Q: What does HISS give for V_Y⁰ (next to 3 Bi and 3 Te) in Y₈SiBi₃Te₄ [R3̄m] (32-atom cell)?
A: The DOS within ~0.4 eV of EF is 0.222 states/eV per atom.

Q: What does r2SCAN give for Cᵢ⁰ in D019 Co₃Pt (24-atom cell)?
A: The DOS within ~0.4 eV of EF is 0.723 states/eV per atom, the spin polarization P close to the Fermi level is -62.59 %, the net μ_spin per cell is 34.35 μ_B and the largest on-site spin moment is 1.992 μ_B.

Task: estimate the HSE06 result for V_C⁰ (next to 2 Si and 2 W) in WTi₂SiC₄ [Pm] (32-atom cell).
Answer: DOS within ~0.4 eV of EF 0.251 states/eV per atom

Task: estimate the r2SCAN+rVV10+SOC result for Ca_Mg (next to 8 Pt and 4 Zn) in Mg₃Pt₄Zn [C2/m] (1 in 12).
Answer: DOS within ~0.4 eV of EF 0.238 states/eV per atom

Task: estimate the HISS result for Co_Cu in CuZrP₂ [P4/nmm] (1 in 8).
Answer: DOS within ~0.4 eV of EF 0.197 states/eV per atom

Task: estimate the PBEsol result for Cd_Cu in Cu₂Al₃ [P3̄m1] (1 in 12).
Answer: DOS within ~0.4 eV of EF 0.295 states/eV per atom

Task: estimate the PBEsol result for V_Zr⁰ in C15 ZrFe₂ [Fd3̄m] (24-atom cell).
Answer: DOS within ~0.4 eV of EF 0.987 states/eV per atom, spin polarization P close to the Fermi level -9.71 %, net μ_spin per cell 22.57 μ_B and largest on-site spin moment 1.829 μ_B

Task: estimate the r2SCAN+rVV10 result for Ni_Ge⁰ (9-fold site) in Sc₃Ni₄Ge₄ [Immm] (33-atom cell) (remark: doubtful: the average over energy may be far from the value at the Fermi level itself, and can even change the other way).
Answer: DOS within ~0.4 eV of EF 0.548 states/eV per atom

Q: What does r2SCAN give for a neutral Hf-on-V antisite in HfTaV2Ge2 [P4mm] (24-atom cell)?
A: The DOS within ~0.4 eV of EF is 0.431 states/eV per atom.

Q: What does BLYP give for Vac_V⁰ (14-fold site) in V₆Al₂C [Immm] (36-atom cell)?
A: The DOS within ~0.4 eV of EF is 0.855 states/eV per atom.

Task: estimate the PBEsol result for Vac_Ta⁰ (site 1 of 2) in Ta₄VMoC₄ [P1̄] (30-atom cell).
Answer: DOS within ~0.4 eV of EF 0.428 states/eV per atom

Task: estimate the AM05 result for RhPtAl₂ [Cmmm].
Answer: DOS within ~0.4 eV of EF 0.329 states/eV per atom

Task: estimate the optB88-vdW result for PdAg₂ [Pnma].
Answer: DOS within ~0.4 eV of EF 0.354 states/eV per atom

Q: What does r2SCAN give for Rh_Ir⁰ (next to 8 Co and 4 Ni) in Ir₂RhCo₄Ni [P4/mmm] (32-atom cell)?
A: The DOS within ~0.4 eV of EF is 0.916 states/eV per atom, the spin polarization P close to the Fermi level is -49.28 % and the largest on-site spin moment is 2.177 μ_B.

Task: estimate the LDA result for ScHfGa6 [P4/mmm].
Answer: DOS within ~0.4 eV of EF 0.324 states/eV per atom

Q: What does PBEsol give for a neutral C interstitial in Ca4Cu3Zn [Pmm2] (32-atom cell)?
A: The DOS within ~0.4 eV of EF is 0.578 states/eV per atom.

Q: What does N12 give for skutterudite LaRu₄As₁₂?
A: The DOS within ~0.4 eV of EF is 0.444 states/eV per atom.

Task: estimate the r2SCAN result for N_C in MoMnGaC [P6₃mc] (1 in 8).
Answer: DOS within ~0.4 eV of EF 0.478 states/eV per atom, spin polarization P close to the Fermi level -7.64 %, net μ_spin per cell 20.83 μ_B and largest on-site spin moment 3.166 μ_B

Q: What does LDA give for Co₄N [Pm3̄m]?
A: The DOS within ~0.4 eV of EF is 1.288 states/eV per atom, the spin polarization P close to the Fermi level is -62.86 % and the largest on-site spin moment is 1.843 μ_B.
As measured, Co4N (Pm-3m) has an ordered moment of 1.75 μB (film, for Co, 17 K, polarised neutron reflectivity at 0.5 T).

Task: estimate the HSE06 result for W_Ti in ZrTiPd₂Cu₂Al₂ [P4̄m2] (1 in 4).
Answer: DOS within ~0.4 eV of EF 0.223 states/eV per atom

Task: estimate the PBEsol result for a neutral Ti-on-Nb antisite (site 2 of 3) in Nb2TiC3 [C2/m] (36-atom cell).
Answer: DOS within ~0.4 eV of EF 0.332 states/eV per atom

Q: What does HSEsol give for Hf₂Pd₂Cu₂InGa [P4̄m2]?
A: The DOS within ~0.4 eV of EF is 0.279 states/eV per atom.

Task: estimate the r2SCAN-L result for Si2CSn [Ama2].
Answer: DOS within ~0.4 eV of EF 0.322 states/eV per atom

Q: What does r2SCAN+SOC give for Si substituting for Al in Ca2AlO4 [I4/mmm] (1 in 5)?
A: The DOS within ~0.4 eV of EF is 0.650 states/eV per atom.